Calculated properties

Compound, Symmetry, System, Method, Remark, Result, measured
NiRu(110), P4/mmm, d_slab = 10.9 Å, DFT-r2SCAN, -, DOS within ~0.2 eV of E_F 1.384 states/eV per atom, -
alpha-germanium selenide, Pnma, -, rVV10, -, V/N 25.1 Å3/atom, volume = 22.91 Å³/atom (diffraction)
M'-yttrium tantalate, P2/c, "Y(Ta)^0, 24-atom supercell", HSE06@PBE, -, calculated largest energy gap near the Fermi level 4.210 eV; calculated energy of the lowest unoccupied state relative to the highest occupied state 1.504 eV; maximum local spin moment 0.299 μB, "YTaO4 (P2/c): optical gap = 5.1 eV (at an unstated temperature, from absorption and luminescence, on a powder)"
Cu4SrAs2(10-10), R-3m, d_slab = 6.1 Å, DFT-PBE, -, γ_surf 0.82 J/m^2, -
CaGeSi, R3m, -, DFT-r2SCAN, -, V/N 23.1 Å3/atom, -
3C-silicon carbide, F-43m, "V(Si)^0, Si-rich case, periodic cell with 54 atoms", SCAN, doubtful: it includes the strain energy of another functional's geometry, formation energy 7.68 eV, -
GaZnPS(11-20), R3m, d_slab = 3.8 Å, DFT-PBEsol, -, γ_surf 0.56 J/m^2, -
NiCoTiSi6(100), I4mm, d_slab = 5.4 Å, DFT (LDA), -, γ_surf 1.79 J/m^2, -